Calculated properties

AuBiTe (C2/c, monoclinic) by rMS-RPBEl → theoretical min. direct gap 0.549 eV
C8H12 (C2/c, monoclinic) by rVV10 (remark: without LO-TO splitting) → highest Γ-point phonon frequency 3122 cm⁻¹
Fe3IrN (Pm-3m, cubic) by PET-OMat-S (machine-learned potential) → wavenumber of the lowest-lying optical phonon at the Brillouin zone centre (negative if imaginary) 108.2 cm⁻¹
inverse Heusler Ti2FeGa, [111] axis strained uniaxially by +2.4% by TM → DOS near EF (about ±0.2 eV) 1.656 states/eV per atom, Fermi-surface average of vF 1.439 10⁵ m/s, total energy per atom referenced to zero strain 3.467 meV/atom, axial stress under uniaxial loading (tensile positive) 3.120 GPa
Nb7Sn (I4/mmm), +2.4% biaxial strain in the (110) plane, other dimensions held by GGA-PBEsol → DOS near EF (about ±0.2 eV) 1.230 states/eV per atom, total energy per atom referenced to zero strain 23.20 meV/atom, average in-plane normal stress (+ tensile, − compressive) 8.103 GPa
Sc2Sn3 (Immm, orthorhombic) by r²SCAN → formation energy per atom -0.47 eV per atom
Mg3In2P4 (C2/c, monoclinic), P = 6 GPa by AM05 → theoretical bandgap energy 0.90 eV
MoFe4Au (F-43m), -2% biaxial strain in the (001) plane by GGA-PBEsol (remark: doubtful) → mean atomic volume 12.0 Å³/atom
LaSb2O4Cl (P4/mmm, tetragonal) by HSE → theoretical min. direct gap 2.410 eV
Pt2Si3 (P63/mmc, hexagonal), [11-20] axis strained uniaxially by +0.5% by r²SCAN → DOS near EF (about ±0.2 eV) 0.253 states/eV per atom, total energy per atom referenced to zero strain 0.125 meV/atom, axial stress under uniaxial loading (tensile positive) 0.546 GPa
NaBaAgHfS4 (I-4, tetragonal) by GGA-PBEsol → mean atomic volume 25.0 Å³/atom
ZrNi2Si2 (I4/mmm) by r²SCAN → mean atomic volume 13.6 Å³/atom [measured: volume = 13.61 Å³/atom (diffraction)]
Zn2Hg2SSe3 (R3m, rhombohedral) by r²SCAN+rVV10 → mean atomic volume 24.7 Å³/atom
PbTiGe2O7 (C2, monoclinic) by SevenNet-0 (machine-learned potential) → bulk modulus B 104 GPa
BaB2HfO6 (R-3, rhombohedral) by GGA-PBEsol → static relative permittivity 13.6
CuIn4AlTe8 (P-42m, tetragonal) by GGA-PBEsol → effective mass of electrons 0.28 m_e